Simulation summary

With AM05, we obtain for La5Si3 (space group I4/mcm) a formation energy of -0.64 eV/atom.
Calculations on Cs2ZnGe3S8 (space group P21/c) with r2SCAN+D3 (remark: it relaxed far from the starting structure) yield a formation energy of -0.86 eV/atom.
Calculations on K2B4O7 (potassium tetraborate) (space group P-1) with PBE+D3 yield a formation energy of -2.43 eV/atom. As measured, K2B4O7 (phase not stated) has a formation enthalpy of -796.9 kcal/mol, or -2.658 eV/atom (polycrystal, 298 K, solution calorimetry).
Calculations on Ba2TiGe2O8 (space group Cmm2) with PBE0 yield a formation energy of -2.59 eV/atom.
With B3LYP, we obtain for wurtz-stannite Cu2CdSiS4 a formation energy of -0.67 eV/atom.
With PBE0, we obtain for Zn2MoO4(SeO3) (space group P21) a formation energy of -1.52 eV/atom.
With r2SCAN+D4, we obtain for ICl (iodine monochloride) (space group P21/c) a formation energy of -0.24 eV/atom. In experiments on it, the formation enthalpy is -8.4 kcal/mol (298 K).
Calculations on GdIn3 (space group Pm-3m) with optB88-vdW yield a formation energy of -0.45 eV/atom.
With r2SCANh, we obtain for AuTeI (space group P21/c) a formation energy of -0.17 eV/atom.
With PBEsol, we obtain for chalcopyrite silver gallium sulfide a formation energy of -0.52 eV/atom. When it is measured, the formation enthalpy is -302.8 kJ/mol (298 K, EMF).
Calculations on Heusler Ni2NbSn with HSE06 yield a formation energy of -0.28 eV/atom.
Calculations on RbAuI3 (space group C2/m) with RPBE (remark: it relaxed far from the starting structure) yield a formation energy of -0.71 eV/atom.
Calculations on β-HfB2O5 with r2SCAN, corrected for spin-orbit coupling yield a formation energy of -3.04 eV/atom.
Calculations on EuTiO3 (europium titanate) (space group Pm-3m) with vdW-DF2 yield a formation energy of -3.46 eV/atom.
Calculations on TlAgSe2 (space group P-31m) with PBE0 yield a formation energy of 0.04 eV/atom.
Calculations on Cr3Ir (space group Pm-3n) with r2SCAN, corrected for spin-orbit coupling yield a formation energy of -0.04 eV/atom.
Calculations on half-Heusler LiCdP with r²SCAN yield a formation energy of -0.57 eV/atom.
Calculations on tetragonal dimanganese boride with r2SCAN+rVV10 yield a formation energy of -0.31 eV/atom. Experiment gives Mn2B (I4/mcm) a formation enthalpy of -91.6 kJ/mol (tetragonal, 298 K).
With r2SCAN+D4, we obtain for CeB4 (space group P4/mbm) a formation energy of -0.68 eV/atom.
With vdW-DF-cx, we obtain for karelianite (vanadium sesquioxide) a formation energy of -2.42 eV/atom. Experimentally, it has a formation enthalpy of -1213 kJ/mol (298 K).
Calculations on α-silver orthovanadate with LAK yield a formation energy of -1.42 eV/atom.
Calculations on Ba3GeS5 (space group Pnma) with rev-vdW-DF2 yield a formation energy of -1.73 eV/atom.
Calculations on AlB2-type scandium diboride with B3LYP yield a formation energy of -0.86 eV/atom. In experiments on it, the formation enthalpy is -307 kJ/mol (298 K, solute-solvent drop calorimetry).
Calculations on monoclinic potassium ytterbium tungstate with r2SCANh yield a formation energy of -2.69 eV/atom.